Within PET-OMat-S (machine-learned potential), AgCuHgSiTe₄ (#82) is found to have an average volume per atom of 30.5 Å3/atom.
Within HSE06+D3(BJ), NbReSSe₃ (#156) (remark: doubtful: the cells may be in different spin or electronic states, so their differences needn't come from the stated change) is found to have a total magnetic moment per atom of 0.00 μB per atom.
Within WC, ordered PbS₀.₅Se₀.₅ (#141) (at 2 GPa) (remark: without LO-TO splitting) is found to have a highest Γ-point phonon frequency of 202 1/cm.
Within r²SCAN, CdZn2SSe2 (Cm) is found to have an enthalpy of formation of -0.84 eV per atom.
In (indium) (#139) was studied in vdW-DF3-opt2, where its average volume per atom equals 26.7 Å3/atom. Measurements on it find a volume of 26.02 Å³/atom (diffraction).
Within PBEsol+DMFT, rhombohedral lanthanum ferrite (+1.2% biaxial strain in the (0001) plane) is found to have a largest local d moment surviving at long times in the paramagnet of 4.652 μ_B and a highest instantaneous on-site magnetic moment of the d electrons of 4.683 μ_B.
CaZnGe (#194) was studied in GGA-PBEsol (remark: doubtful), where its basal-plane resistivity due to electron-phonon scattering at 300 K equals 50.48 uOhm cm, its phonon contribution to the c-axis resistivity at 300 K equals 212.1 uOhm cm, its λep equals 0.219 and its 300 K electron mean free path equals 21.40 nm.
Within ωB97X, wurtzite MgSe (P63mc) (+1.5% uniaxial strain along [1-100]) is found to have a computed lowest direct bandgap of 7.965 eV. In the lab, unstrained MgSe (zinc blende, F-43m) shows a band gap of 4.05 eV (300 K).
Cs₂ZrBrCl₅ (#8) was studied in WC (remark: doubtful: it includes the strain energy of another functional's geometry), where its enthalpy of formation equals -2.02 eV per atom.
In₅NP₄ (#160) was studied in vdW-DF3-opt1 (remark: doubtful: it includes the strain energy of another functional's geometry), where its enthalpy of formation equals -0.07 eV per atom.
Y₃CoAl₃Sn₂ (#189) was studied in HSE12s, where its elastic modulus C33 equals 169.6 GPa, its elastic modulus C44 equals 88.03 GPa, its Poisson's ratio (Voigt–Reuss–Hill average) equals 0.205, its polycrystalline longitudinal sound velocity equals 5.462 km s⁻¹, its transverse sound velocity vt of the polycrystalline aggregate equals 3.326 km s⁻¹ and its Debye temperature from elastic constants equals 395.1 K.
Within r²SCAN, ordered CuScSe₀.₅S₀.₅Te (#5) is found to have a lowest zone-centre optic mode frequency (negative when imaginary) of 55.07 1/cm.